Computed values

Formula & Symmetry & Case & Theory & Plasma frequency of the conduction electrons [eV] & experimental value \\
\hline
Ba1 O2 Sc2 & I4/mmm, No. 139 & - & r2SCAN+rVV10, from the optical spectrum & 1.81 & - \\
Bi2 Ga2 Te5 & P-3m1, No. 164 & - & r2SCAN, from the optical spectrum & 3.05 & - \\
Sr3Ga4 & Immm & - & r2SCAN, from the optical spectrum & 2.74 & - \\
Au4 In9 Nd11 & Cmmm, No. 65 & - & r2SCAN, from the optical spectrum & 2.28 & - \\
Se3 Sn2 Tl1 & P-3m1, No. 164 & - & r2SCAN+rVV10, from the optical spectrum & 3.73 & - \\
Ge3 Nd2 Zn6 & P-62m, No. 189 & wavelength: 918, thickness: 10 & r2SCAN, from the optical spectrum & 1.86 & - \\
S1 Se2 Y3 & Immm, No. 71 & - & r2SCAN, from the optical spectrum & 5.34 & - \\
delta′-niobium nitride & P63/mmc, No. 194 & - & r2SCAN, from the optical spectrum & 3.10 & NbN (Fm-3m): plasma energy = 8.89 eV (film, Drude-Lorentz fit to a published dielectric function) \\